Computed values

| compound | space group | case | measured | functional | remark | total (electronic + ionic) dielectric constant |
|---|---|---|---|---|---|---|
| Hf2SnSiO8 | #119 | +1.5% isotropic strain within the (001) plane | - | DFT (PBE) | - | 36.4 |
| LiCl | P63mc | -1.6% biaxial strain in the (0001) plane | unstrained LiCl (Fm-3m): static permittivity 11.05 (static) | DFT (PBEsol) | - | 4.4 |
| vacancy-ordered double perovskite cesium hexachlorotellurate(IV) | - | - | - | r2SCAN meta-GGA | - | 6.7 |
| Al5P2As3 | R3m | +1% biaxial strain in the (0001) plane, other dimensions held | - | DFT (PBE) | - | 11.3 |
| MgZnO2 | Pmc21 | +3% uniaxial strain along [100] | - | DFT (PBEsol) | - | 7.8 |
| SiO2 | C2/c | -4.5% uniaxial strain along [010] | unstrained SiO2 (amorphous, silica glass): static permittivity 3.8 (298 K) | DFT (PBEsol) | - | 4.3 |
| LiYO2 | #141 | lattice fixed to that of LiInO2 | - | DFT (PBEsol) | - | 24.5 |
| β-Si3N4 | P63/m | -1% uniaxial strain along [0001] | unstrained Si3N4 (β, P63/m): static permittivity 7.9 (ceramic, 298 K) | DFT (PBEsol) | - | 8.2 |
| KHF2 | I4/mcm | -2.4% biaxial strain in the (110) plane | - | DFT-LDA | - | 5.0 |
| PbTiBr6 | #146 | - | - | PBE+D3(BJ) | - | 15.5 |
| Al3PAs2 | #156 | biaxially strained by +2.4% in the (0001) plane, cell otherwise fixed | - | DFT (PBEsol) | - | 11.7 |
| α-trilithium nitride | - | biaxially strained by +2% in the (0001) plane, cell otherwise fixed | unstrained Li3N (P6/mmm): static permittivity 10.5 (in the basal plane, infrared reflectivity) | r2SCAN meta-GGA | - | 10.6 |
| AlGaB2N4 | #38 | uniaxial [001] strain of -1% | - | DFT (PBEsol) | - | 10.4 |
| Ga3AsP2O12 | #5 | +0.8% isotropic strain within the (100) plane | - | DFT (PBEsol) | - | 6.1 |
| ScInN2 | P3m1 | -3% biaxial strain in the (0001) plane, other dimensions held | - | r2SCAN meta-GGA | - | 11.2 |
| half-Heusler TiCoSb | F-43m | - | - | DFT (PBEsol) | - | 30.6 |
| delafossite copper(I) gallium oxide | #166 | - | - | DFT (PBEsol) | - | 10.4 |
| NaIO2F2 | Cmcm | - | - | DFT (PBEsol) | - | 8.6 |
| Al3AsSb2 | I-4m2 | - | - | DFT (PBEsol) | doubtful | 13.2 |
| alpha-PbO2-type SnO2 | Pbcn | -1% biaxial strain in the (010) plane | unstrained SnO2 (cassiterite, P42/mnm): static permittivity 14 (natural mineral grains) | DFT (PBEsol) | - | 12.7 |
| ScAl2N3 | #186 | [1-100], [11-20] shear strain component = +3.38% | - | DFT (PBEsol) | - | 10.8 |
| ordered Ga0.75Al0.25N | #215 | - | - | DFT (PBE) | - | 10.2 |
| ordered ZnS0.5Se0.5 | #31 | - | - | r2SCAN meta-GGA | - | 8.9 |
| CdZn2S2Te | #44 | lattice fixed to that of MgZn2S2Te | - | DFT (PBE) | doubtful | 11.0 |